Calculated properties

When monoclinic GeAs is calculated with hybrid DFT (HSE06), the computed band gap is 0.7 eV. Measurements on it find a band gap of 0.8 eV (monoclinic layered, single crystal, 77 K, scanning tunnelling spectroscopy).

When Sr4Zn3Si3O13 (P-43n, #218) is calculated with hybrid DFT (HSE06), the computed band gap is 4.8 eV.

When Cs8BiTa7Si8S40 (P1, #1) is calculated with HSEsol, the computed band gap is 0.9 eV.

We ran hybrid DFT (HSE06) on Cu10MnPd(PO4)4 (P1, #1) and found that its computed band gap is 1.4 eV.